{"formula": "Sn2Co2Th(100) surface", "sg": "#129", "case": "t_film = 4.4 Å", "xc": "DFT (PBEsol)", "work function φ [eV]": 3.92}
{"formula": "hcp Ni", "sg": "P63/mmc", "case": "(0001) surface, 10.2 Å film", "xc": "DFT-LDA", "magnetic moment [μB/atom]": 0.58}
{"formula": "ordered Ge0.7Si0.3", "sg": "#44", "xc": "PBE0@PBE", "calculated band gap Eg [eV]": 1.55}
{"formula": "In3Na5O4", "sg": "Pmm2", "case": "Pb substituting for In (3-fold site), 11.1% Pb", "xc": "DFT (PBE)", "unit-cell parameter a [angstrom]": 3.653, "lattice parameter b [angstrom]": 7.512, "cell length c [angstrom]": 8.312, "⟨d⟩ from the doped site to its 2 NNs [angstrom]": 2.518, "ΔV/V (per-atom volumes) [%]": 1.392}
{"formula": "HAl5O8", "sg": "#186", "case": "zinc substitutional on aluminum (site 1 of 3), 1 out of 10", "xc": "HSE06 hybrid DFT", "calculated widest band gap in the vicinity of the Fermi level [eV]": 5.299, "calculated ε(lowest unoccupied) − ε(highest occupied) [eV]": 0.531, "total spin magnetic moment of the cell [Bohr magnetons]": 1, "largest atomic spin magnetic moment [Bohr magnetons]": 0.265}
{"formula": "β-MoSi2", "sg": "P6222", "xc": "revPBE", "remark": "doubtful: it includes the strain energy of another functional's geometry", "formation energy from the elements [eV atom⁻¹]": -0.45, "expt.": "MoSi2 (I4/mmm): formation enthalpy -131 kJ/mol, or -0.454 eV/atom (298 K, thermochemical tables)"}
{"formula": "NiFe", "sg": "R-3m", "xc": "DFT (PBEsol)", "atomic volume [Å³ per atom]": 10.8, "expt.": "NiFe (P4/mmm): volume 11.49 Å³/atom (diffraction)"}
{"formula": "AlGaScN3", "sg": "#156", "xc": "HSE03", "calculated band gap Eg [eV]": 3.52}